DFT results

According to DFT-r2SCAN, Pd substituting for Ru (PdRu) (site 4 of 5) in Ru9Rh (space group P-6m2) (Pd doping level: 2.78%) has a cell parameter a of 2.708 Å, a unit-cell parameter c of 21.42 Å, an avg. dopant–NN distance (12 neighbors) of 2.695 Å and a relative change in volume per atom of 0.186 %. At the DFT (LDA) level, MoCrSi2 (space group P2_1) shows a near-Fermi-level density of states (DOS, window half-width ≈ 0.2 eV) of 0.783 states/eV per atom, an electron spin polarization in an energy window around EF of 14.93 % and a maximum local spin moment of 1.073 μ_B. At the DFT (LDA) level, a neutral P vacancy in FePI (space group Pmn21) (24-atom cell) (remark: doubtful: the moment doesn't fit the electron count, so bands are partly filled on this k-mesh) shows a net spin magnetisation per cell of 3.377 μ_B and a maximum local spin moment of 1.205 μ_B. According to DFT (LDA), a (10-10)-oriented surface of ZnO (8.4-Å-thick slab) has an EA of 5.2 eV. In the lab, the (10-10) surface of ZnO (P63mc) shows an electron affinity of 4.6 eV ((10-10) face). At the HSE06@PBE level, a neutral N vacancy (next to 2 Si) in Zr3Si3N8 (space group R3) (28-atom cell) (remark: doubtful) shows a computed maximum gap around the Fermi energy of 0.870 eV. According to DFT (LDA), a nanosheet of CdSiS3 (space group P3m1) (1 layer thick) (remark: doubtful) has an E_vac − EF of 5.1 eV. At the DFT-PBEsol level, In3GaSb4 (space group Amm2) shows a volume per atom of 33 A^3/atom. At the DFT-PBEsol level, the neutral Mg vacancy (VMg) (site 1 of 2) in Mg3ZnO4 (space group Cmmm) (32-site supercell) (remark: doubtful: the cell isn't fully relaxed) shows a computed maximum gap around the Fermi energy of 3.256 eV and a computed HOMO-LUMO energy gap ΔEHL of 0.000 eV. At the DFT-PBEsol level, a neutral Al-on-Ag antisite in AgAlO2 (space group P63/mmc) (32-atom cell, from the pure elements) shows a formation energy E_f of -1.0 eV. According to PBEsol+D3(BJ), RbZn4As3 (space group P4/mmm) has a computed HOMO-LUMO energy gap ΔEHL of 0.158 eV. At the GFN1-xTB (tight binding) level, B2AsN (space group Cm) shows a mixing energy relative to BAs and BN in the P63mc structure of 426.9 meV/atom. At the DFT-PBE level, a (001)-oriented surface of LiAlO2 (space group P4_12_12) (14.1-Å-thick slab) shows an ionization potential (IP) of 6.3 eV. According to PBE+D3, the (001) surface of GeSiO4 (space group P21) (21.4 Å film) has a computed band-gap energy of 2.6 eV. At the PBE+D3(BJ) level, K2ZnCdO3 (space group P2_1) shows a ΔHf of -1.3 eV per atom. At the DFT-PBE level, Pb substituting for Bi (PbBi) in Bi2Ti4O11 (space group C2/m) (1 in every 4 substituted) shows a substitutional energy of 1.3 eV. According to optB88-vdW, vanadium substituting for Ti in ZrTiN2 (space group R-3m) (V doping level: 25%) has a near-Fermi-level density of states (DOS, window half-width ≈ 0.4 eV) of 0.395 states/eV per atom, an electron spin polarization in an energy window around EF of 0.76 % and a maximum local spin moment of 1.085 μ_B. According to DFT-PBEsol, a (110)-oriented surface of Ni2Au3Al3 (space group P4mm) (4.6-Å-thick slab) has an E_vac − EF of 4.7 eV. At the DFT-PBE level, a (110)-oriented surface of GaAs (18.3-Å-thick slab) shows a mean nearest-neighbour distance of 2.487 Å, a distance between the top and bottom atomic planes of the slab of 16.80 Å and a shortest interatomic distance of 2.465 Å. At the SevenNet-0 (machine-learned potential) level, the (010) surface of HfSiO4 (space group Cmmm) (13.0 Å film) shows an E_surf of 1.1 J/m2. At the DFT-PBEsol level, a neutral lattice vacancy (VRb) in bcc Rb (relative to the pure elements, supercell of 32 atoms) shows a formation energy E_f of 0.3 eV. As measured, Rb (Im-3m) has a vacancy formation energy of 0.27 eV. According to PBEsol0, Sb substituting for S (next to 2 Cd and 2 Hg) in Cd2HgS3 (space group Cm) (1 in 15) has a computed HOMO-LUMO energy gap ΔEHL of 1.102 eV and a maximum local spin moment of 0.242 μ_B. According to DFT-PBE, a neutral Zn-on-Al antisite defect (ZnAl) in ZnCdGaAl3O8 (space group R3m) (relative to the pure elements, supercell of 28 atoms) (remark: doubtful: it includes the strain energy of another functional's geometry) has a formation energy E_f of 5.8 eV. According to DFT-PBE, a (001)-oriented surface of α-cristobalite SiO2 (5.3-Å-thick slab) has an EA of 4.7 eV. In experiments on SiO2 (amorphous), the electron affinity is 0.9 eV (300 K, approximate). At the DFT-PBEsol level, a (11-20)-oriented surface of CuPt-ordered GaAlAs2 (8.0-Å-thick slab) shows an ionization potential (IP) of 5.2 eV. At the r²SCAN+rVV10 level, a (100)-oriented surface of Mg4ZnO5 (space group C2/m) (12.9-Å-thick slab) shows an ionization potential (IP) of 4.4 eV. According to DFT-r2SCAN, Cl substituting for C (ClC) in Zr2CN (space group P4/mmm) (1 in every 8 substituted) has a near-Fermi-level density of states (DOS, window half-width ≈ 0.4 eV) of 0.287 states/eV per atom. According to r²SCAN+rVV10, a (10-10)-oriented surface of hexagonal close-packed Ni (8.5-Å-thick slab) has a near-Fermi-level density of states (DOS, window half-width ≈ 0.2 eV) of 1.290 states/eV per atom, an electron spin polarization in an energy window around EF of -78.48 % and a maximum local spin moment of 0.864 μ_B. According to DFT-PBE, the (11-20) surface of CoNiSi4 (space group R-3m) (7.5 Å film) has an E_vac − EF of 4.8 eV. According to PET-OMAD-S (machine-learned potential), a (10-10)-oriented surface of PdAuSn2 (space group P-3m1) (14.6-Å-thick slab) has an E_surf of 0.8 J/m2. According to PET-OMat-S (machine-learned potential), a (001)-oriented surface of α-MgH2 (space group P4_2/mnm) (18.0-Å-thick slab) has an E_surf of 0.7 J/m2. According to PBE+D3(BJ), a sheet of TaIrS4 (space group Pmn21) (2 layers) has a mean nearest-neighbour distance of 2.393 Å, a thickness t measured between outermost atomic centres of 9.115 Å and an average spacing between neighboring layers of 5.783 Å. According to DFT-PBEsol, a (010)-oriented surface of HfMoAs2 (space group Imm2) (7.1-Å-thick slab) has an E_vac − EF of 4.5 eV.